DFT results

When ScZr2O2 (P-3m1) is calculated with r2SCAN, the calculated bandgap is 0.00 eV.
When Sn₄TeSe₇ (R3m) is calculated with HSE06, the calculated bandgap is 0.56 eV.
We ran HSE06 on MgLi₃CsTe₃ (Cmme) and found that its calculated bandgap is 2.96 eV.
When orthorhombic Pb3O4 (Pbam) is calculated with PBEsol, the calculated bandgap is 1.20 eV. Measurements on Pb3O4 (P42/mbc) find a band gap of 2.1 eV (powder, optical).
When Al₄Cu₃BiO₁₂ (Im3̄) is calculated with r2SCAN, the calculated bandgap is 1.15 eV.
When AlLu₂Tl₃Cl₁₈ (P2₁2₁2) is calculated with r2SCAN, the calculated bandgap is 1.73 eV.
When HfSeS (P3m1) is calculated with HSE06, the calculated bandgap is 1.52 eV.
When Sn₂RbCsI₆ (P2₁/m) is calculated with r²SCAN+rVV10, the calculated bandgap is 0.93 eV. Measurements on Cs0.5Rb0.5SnI3 (alloy, Pnma) find a band gap of 1.5 eV (film, photoluminescence peak).
We ran r²SCAN+rVV10 on SiTe2 (P21/c) and found that its calculated bandgap is 1.14 eV.
When AlIn₇As₈ (F4̄3m) is calculated with G0W0 with spin-orbit coupling, the calculated bandgap is 0.59 eV.
We ran G0W0 with spin-orbit coupling on AgAu3Sc4O8 (R-3m) and found that its calculated bandgap is 3.27 eV.
When CaBa₂H₆ (Cmce) is calculated with HSE06, the calculated bandgap is 3.36 eV.
We ran r2SCAN on Lu2PtGe6 (C2/m) and found that its calculated bandgap is 0.00 eV.
When BiSbO₂S (P2₁/m) is calculated with r²SCAN+D4, the calculated bandgap is 1.66 eV.
When ZnZrAsN (Pmmn) is calculated with HSE06, the calculated bandgap is 0.72 eV.
When RhAl₃O₆ (Pc) is calculated with HSE06, the calculated bandgap is 3.94 eV.